DFT results

Pb2MgSeTe2 [I4mm, no. 107], (110) slab, 12.6 Å slab; DFT-PBE; calculated smallest direct gap: 1.289 eV
ZrPtS2Se2 [P3m1, no. 156], arsenic incorporated on the sulfur sublattice (As_S) (next to 3 Zr), 1 of 8 replaced; PET-MAD-S 1.6 (machine-learned potential) (remark: doubtful: it includes the strain energy of another functional's geometry); substitution energy E_sub: 2.33 eV
CoAl3 [Pm-3m, no. 221], (111) slab, 13.0 Å slab; DFT-PBE; mean density of states in a window of roughly ±0.2 eV centred on EF: 0.443 states/eV per atom
Ti4N4Cl3Br [Fmm2, no. 42], 2D slab, 2 ML; DFT (LDA) (remark: doubtful); ionization potential (IP): 6.71 eV
In2AlPAs2 [Cm, no. 8], (010) slab, 4.2 Å slab; DFT (LDA); calculated smallest direct gap: 1.813 eV
Mg2Zn5O7 [R3m, no. 160], silver incorporated on the zinc sublattice (Ag_Zn) (site 5 of 5), 1 of 15 replaced; DFT-PBE; lattice parameter a: 3.283 Å; cell length c: 56.20 Å; mean distance between the dopant and its 4 nearest neighbours: 2.239 Å; atomic volume change ΔΩ/Ω0: 1.286 %
ordered W0.5Mo0.5N [P63/mmc, no. 194], chlorine incorporated on the nitrogen sublattice (Cl_N), 1 of 16 replaced; DFT-PBEsol (remark: doubtful: it includes the strain energy of another functional's geometry); substitution energy E_sub: 5.23 eV
plumbous bromide [Cmce, no. 64], 2D slab, layer count 1; HSE06@PBE; ionization potential (IP): 7.62 eV
TiTaC2 [R-3m, no. 166], (10-10) slab, 3.6 Å slab; DFT-PBEsol; average distance from each atom to its closest neighbor: 2.052 Å; film thickness (nucleus to nucleus): 2.311 Å; closest atom–atom distance: 2.037 Å
LaTe3 [Cmcm], sheet, 1 layer; PBE+D3; E_vac − EF: 5.17 eV; vs experimental value: LaTe3 (Cmcm): work function = 4.7 eV (film, 20 nm, (010) face, Kelvin probe force microscopy immediately after exfoliation)
BiSbTe3 [P21/m]; PBE+D3(BJ); lattice parameter a: 7.496 Å; b-axis length: 4.321 Å; cell length c: 10.46 Å; density: 7.191 g/cm3; average distance from each atom to its closest neighbor: 3.028 Å; β angle of the conventional unit cell: 103.4 degrees
Ti2NbCo8Al [Pmm2]; DFT-PBEsol; lattice parameter a: 4.630 Å; b-axis length: 4.632 Å; cell length c: 6.561 Å
IrPt [R-3m], neutral Ir vacancy, 32-atom cell, Pt-rich; optB88-vdW (remark: doubtful: it includes the strain energy of another functional's geometry); formation energy: 1.12 eV
Cu3Zr2Zn [P-3m1]; DFT-r2SCAN; calculated E_gap: 0.00 eV
RuCoSi2 [P4/mmm], (110) surface, 8.1 Å film; DFT-PBEsol; average distance from each atom to its closest neighbor: 2.354 Å; film thickness (nucleus to nucleus): 6.175 Å; closest atom–atom distance: 2.248 Å
SrAu2 [P6/mmm, no. 191], (11-20) slab, 12.0 Å slab; SevenNet-l3i5 (machine-learned potential); surface energy γ: 0.55 J m-2
SrCa3Hg2Sn2 [P-4m2, no. 115], neutral strontium-on-calcium antisite (Sr_Ca) (site 2 of 3), 32-atom cell, μi = μi(pure element); r²SCAN+D3(BJ)-ATM+SOC (remark: doubtful: it includes the strain energy of another functional's geometry); formation energy: -0.14 eV
W2MoS5Se, neutral sulfur-site vacancy (V_S) (site 3 of 5) in a sheet, supercell size: 27 atoms; HSE06@PBE; calculated largest gap near EF: 1.425 eV; calculated HOMO-LUMO energy gap ΔEHL: 1.425 eV
YPbPS, slab cut parallel to the (110) plane, ≈12-Å-thick layer with the outermost Y substituted by In, indices in the ordered crystal's lattice basis; revPBE; mean density of states in a window of roughly ±0.2 eV centred on EF: 0.249 states/eV per atom
Ti4PdPt3Sn3Si [R3m, no. 160]; DFT-PBEsol; mean atomic volume: 18.6 A^3/atom
Ti3PdSi4 [Pm, no. 6], bismuth incorporated on the silicon sublattice (Bi_Si) (site 4 of 4), Bi doping level: 6.25%; DFT-PBEsol; mean density of states in a window of roughly ±0.4 eV centred on EF: 0.528 states/eV per atom
CuPt-type In0.5Al0.5P, (11-20) slab, 8.0 Å slab; DFT (LDA); conduction band minimum below the vacuum level: 4.25 eV
PdNiGe2 [P21/m, no. 11], (010) slab, 5.3 Å slab; MACE-MPA-0 (machine-learned potential); surface energy γ: 1.15 J m-2
Na2CdSnS4 [I-42m, no. 121], (001) slab, 16.4 Å slab; DFT-PBEsol; average distance from each atom to its closest neighbor: 2.567 Å; film thickness (nucleus to nucleus): 15.98 Å; closest atom–atom distance: 2.395 Å
zincblende cadmium(II) telluride [F-43m, no. 216], (110) slab, 9.2 Å slab; DFT-PBE; calculated E_gap: 1.50 eV; vs experimental value: bulk CdTe (F-43m): band gap = 1.44 eV (298 K)
ordered RuGe0.5Si0.5 [P4/mmm, no. 123], (110) slab, 4.2 Å slab; DFT-r2SCAN (remark: doubtful: it includes the strain energy of another functional's geometry); surface energy γ: 1.64 J m-2
AsPTe3 [C2/m, no. 12], 2D slab, layer count 1; PBE+D3(BJ); ionization potential (IP): 4.45 eV
lithium niobite [P63/mmc, no. 194], (11-20) slab, 4.3 Å slab; r²SCAN+D3(BJ)-ATM; conduction band minimum below the vacuum level: 2.75 eV
AuCuSn2 [P-3m1]; PET-OMat-S (machine-learned potential); mean atomic volume: 21.6 A^3/atom
CSi2 [P-3m1, no. 164], arsenic incorporated on the carbon sublattice (As_C), 1 of 8 replaced; DFT-PBE; mean density of states in a window of roughly ±0.4 eV centred on EF: 0.223 states/eV per atom
AgGaSSe [Cc]; DFT-PBEsol; closest atom–atom distance: 2.318 Å
In5P2AsSb2 [R3m]; MACE-MPA-0+D3(BJ) (machine-learned potential); lowest Γ-point phonon frequency excluding acoustic modes (imaginary reported as negative): 23.39 cm-1